{"formula": "MoSSe", "sg": "P-6m2, #187", "case": "external pressure of 1 GPa", "xc": "DFT-LDA", "lowest zone-centre optic mode frequency (negative when imaginary) [1/cm]": 36.17}
{"formula": "SrHf2W2S6", "sg": "P4/mmm, #123", "xc": "GGA-PBEsol", "density [g cm⁻³]": 7.874, "mean nearest-neighbour distance [Å]": 2.505, "a [Å]": 4.798, "unit-cell edge length c [Å]": 9.204, "average distance from the Sr site to its 12 nearest neighbors [Å]": 3.300}
{"formula": "rutile SnO2", "xc": "GGA-PBE", "E − E(C2/c) [meV/atom]": -258.4}
{"formula": "LuF3", "sg": "P-3c1, #165", "case": "uniaxial strain ∥ [0001]: +2.4%", "xc": "GGA-PBEsol", "a [Å]": 6.515, "unit-cell edge length c [Å]": 6.918, "density [g cm⁻³]": 9.089, "mean nearest-neighbour distance [Å]": 2.216, "shortest Lu–neighbor distance in the first coordination shell [Å]": 2.180, "largest Lu–ligand distance in the first coordination shell [Å]": 2.380, "experiment": "unstrained LuF3 (Pnma): density = 8.33 g/cm³"}
{"formula": "TiSn3S8", "sg": "R-3m, #166", "case": "uniaxial strain ∥ [1-100]: +1%", "xc": "r2SCAN meta-GGA", "strain-induced change in total energy [meV/atom]": 0.428, "uniaxial tensile stress (negative in compression) [GPa]": 0.688}
{"formula": "Pb2HfZrO6", "sg": "P4/mmm, #123", "case": "external pressure of 3 GPa", "xc": "GGA-PBEsol", "lowest zone-centre optic mode frequency (negative when imaginary) [1/cm]": -125.7}
{"formula": "WMoN2", "sg": "P3m1, #156", "case": "+0.75% (11-20) biaxial strain", "xc": "GGA-PBE", "cell volume per atom [Å³ per atom]": 12.0}
{"formula": "La2NiAlO6", "sg": "P4/mmm", "xc": "GGA-PBE", "magnetization M [Bohr magnetons per atom]": 0.02}
{"formula": "PdAuAgBi", "sg": "R-3m", "xc": "MACE-MPA-0 (machine-learned potential)", "remark": "without LO-TO splitting", "ω_max(Γ) [1/cm]": 109}
{"formula": "GeSi7", "sg": "R3m, #160", "case": "-0.75% (0001) biaxial strain", "xc": "GGA-PBEsol", "me* [m0]": 0.26}
{"formula": "C15 HfV2", "case": "-1% (001) biaxial strain", "xc": "GGA-PBEsol", "cell volume per atom [Å³ per atom]": 15.7, "experiment": "unstrained HfV2 (Fd-3m): volume = 16.87 Å³/atom (diffraction)"}
{"formula": "Mg5ZnO6", "sg": "Cmmm, #65", "case": "external pressure of 5 GPa", "xc": "r2SCAN meta-GGA", "cell volume per atom [Å³ per atom]": 9.1}
{"formula": "W2MoO9", "sg": "P-3m1, #164", "xc": "PET-OMat-S (machine-learned potential)", "G_Hill [GPa]": 131.8, "Hill-averaged Young's modulus [GPa]": 326.9, "c11 [GPa]": 388.7, "c12 [GPa]": 92.88, "c13 [GPa]": 153.5, "c33 [GPa]": 311.8}
{"formula": "SiC", "sg": "I212121, #24", "xc": "GGA-PBEsol", "cell volume per atom [Å³ per atom]": 10.9, "experiment": "SiC (24-layer polytype, R3m): volume = 10.37 Å³/atom (diffraction)"}
{"formula": "MnFe2PdNi12", "sg": "R-3m", "xc": "GGA-PBEsol", "ΔHf [eV atom⁻¹]": -0.04}
{"formula": "ZnSnO3", "sg": "Pnma", "xc": "MACE-MPA-0 (machine-learned potential)", "ΔHf [eV atom⁻¹]": -1.64}
{"formula": "PNbC2", "sg": "P63mc, #186", "case": "external pressure of 1 GPa", "xc": "DFT-LDA", "density of states within about 0.2 eV of the Fermi energy [states/eV per atom]": 0.549}
{"formula": "ZnGeN2", "sg": "R3m, #160", "case": "external pressure of 10 GPa", "xc": "HSEsol", "calculated band gap [eV]": 0.74, "experiment": "ZnGeN2 (Pna21) at ambient pressure: band gap = 3.2 eV"}
{"formula": "NiFe", "sg": "R-3m, #166", "xc": "GGA-PBEsol", "a [Å]": 2.473, "unit-cell edge length c [Å]": 12.21, "density [g cm⁻³]": 8.821, "mean nearest-neighbour distance [Å]": 2.473, "experiment": "NiFe (tetrataenite, P4/mmm): density = 8.28 g/cm³"}
{"formula": "SnGeSi2S8", "sg": "Pmmm, #47", "xc": "GGA-PBEsol", "density of states within about 0.4 eV of the Fermi energy [states/eV per atom]": 0.170}
{"formula": "Ge2OF2", "sg": "C2/m", "case": "-1.5% biaxial strain in the (001) plane", "xc": "vdW-DF-cx", "cell volume per atom [Å³ per atom]": 15.2}
{"formula": "Ga3AlO6", "sg": "Cm, #8", "case": "external pressure of 4 GPa", "xc": "SevenNet-0 (machine-learned potential)", "cell volume per atom [Å³ per atom]": 10.4}
{"formula": "ZrSn3S8", "sg": "R-3m, #166", "case": "uniaxial strain ∥ [0001]: +0.8%", "xc": "PET-OMat-S (machine-learned potential)", "strain-induced change in total energy [meV/atom]": 0.321, "uniaxial tensile stress (negative in compression) [GPa]": 0.539}
{"formula": "Sr2NbTiO6", "sg": "P4/mmm", "case": "-1.6% uniaxial strain along [001]", "xc": "PET-MAD-S 1.6 (machine-learned potential)", "cell volume per atom [Å³ per atom]": 12.5}
{"formula": "Ti3Mo3Al2C4", "sg": "P-3m1", "xc": "SevenNet-l3i5 (machine-learned potential)", "bulk modulus B [GPa]": 182}
{"formula": "rock-salt TiC", "sg": "Fm-3m, #225", "xc": "optB88-vdW", "density of states within about 0.2 eV of the Fermi energy [states/eV per atom]": 0.145}
{"formula": "ZrNbSi2", "sg": "Pm, #6", "xc": "GGA-PBEsol", "density of states within about 0.4 eV of the Fermi energy [states/eV per atom]": 0.466}
{"formula": "HgCd4Te5", "sg": "I-4", "case": "on the lattice of HgZn4Te5", "xc": "r2SCAN meta-GGA", "direction-averaged hole mass mh (harmonic mean) [m0]": 0.191}
{"formula": "HfGe5N8", "sg": "I-4, #82", "xc": "PET-OMat-S (machine-learned potential)", "remark": "without LO-TO splitting", "ω_max(Γ) [1/cm]": 838}
{"formula": "Gd3SnC", "sg": "Pm-3m, #221", "xc": "SevenNet-0 (machine-learned potential)", "cell volume per atom [Å³ per atom]": 24.3}
{"formula": "wurtzite MgS", "sg": "P63mc, #186", "xc": "PBE0", "calculated lowest direct bandgap [eV]": 5.130}
{"formula": "Ni2In3", "sg": "P-3m1, #164", "xc": "GGA-PBEsol", "cell volume per atom [Å³ per atom]": 17.3, "experiment": "volume = 17.65 Å³/atom (diffraction)"}